ordered Mg0.25Cd0.75Se (space group P-43m)
functional: r²SCAN+D3(BJ)-ATM
mean atomic volume: 27.8 Å^3/atom

B19 VPt
functional: PBEsol
mean atomic volume: 13.8 Å^3/atom
experiment: VPt (P4/mmm): volume 14.08 Å³/atom (diffraction)

cerium bromide (CeBr3) (space group P6_3/m)
functional: r2SCAN
remark: doubtful: the cell isn't fully relaxed
mean atomic volume: 31.2 Å^3/atom

GaAl3As3Bi (space group R3m)
functional: GFN1-xTB (tight binding)
mean atomic volume: 25.7 Å^3/atom

intermetallic FeRu3Zn12 (space group Amm2)
functional: PET-OMat-S (machine-learned potential)
mean atomic volume: 13.9 Å^3/atom

ordered InP0.5Sb0.5 (space group Cm)
functional: PET-OMat-S (machine-learned potential)
mean atomic volume: 31.1 Å^3/atom

copper indium sulfide (Cu2InS3) (space group Cm)
functional: r2SCAN
mean atomic volume: 19.8 Å^3/atom

HfRuCoAl (space group Imm2)
functional: r2SCAN
mean atomic volume: 14.3 Å^3/atom

Cs2LiAgTiTe4 (space group P2)
functional: PET-MAD-S 1.6 (machine-learned potential)
mean atomic volume: 36.4 Å^3/atom

lead cadmium tin sulfide (PbCdSnS3) (space group P3m1)
functional: HSE06
mean atomic volume: 23.8 Å^3/atom

alpha-PbO2-type GeO2
functional: SevenNet-l3i5 (machine-learned potential)
mean atomic volume: 9.5 Å^3/atom
experiment: GeO2 (P42/mnm): volume 9.26 Å³/atom (diffraction)

Mg8RhAu3 (space group C2/m)
functional: PET-MAD-S 1.6 (machine-learned potential)
mean atomic volume: 18.0 Å^3/atom